Calculated properties

formula  space group  system  method  remark  result  expt.
tetragonal Ti3IrCo2  P4/mmm, no. 123  Mn_Co, 1 in 8  PET-OMat-S (machine-learned potential)  -  substitutional energy -0.17 eV  -
monoclinic lanthanum monosilicate  -  Hf_La (7-fold site), 1 in 8  HSE06  -  theoretical largest energy gap near the Fermi level 4.873 eV; theoretical energy separation between the highest filled and lowest empty states 1.198 eV; total spin moment ms of the cell 1 μ_B  La2SiO5 (P21/c): optical gap 4.94 eV (undoped, indirect Tauc plot, diffuse reflectance)
monoclinic SnGe2Si4C3  Cm, no. 8  -  HSE06  -  electronic density of states near the Fermi level (within about 0.4 eV) 0.113 states/eV per atom  -
monoclinic TlFeSe2  C2/m, no. 12  (100) slab, 5.1 Å film  r2SCAN  doubtful: it includes the strain energy of another functional's geometry  surface energy σ 0.01 J/m^2  -
monoclinic Ti6N5  C2/m, no. 12  neutral V_N (site 1 of 3), 33-atom cell, N-rich  PET-OMat-S (machine-learned potential)  -  E_form 3.37 eV  -
monoclinic Mn2Ag2AsS6  C2/m, no. 12  (110) slab, 10.1 Å film  HSE06  not the ground state; doubtful: it includes the strain energy of another functional's geometry  surface energy σ 0.16 J/m^2  -
tetragonal Ra2TeH2  I4/mmm, no. 139  (101) slab, 12.7 Å film  r2SCAN  -  surface energy σ 0.49 J/m^2  -
monoclinic MgZn3O4  P2_1/m, no. 11  (010) slab, 7.5 Å film  LDA  -  theoretical lowest direct bandgap 0.343 eV  MgZn3O4 (alloy, P63mc): band gap 3.83 eV (film, optical absorption)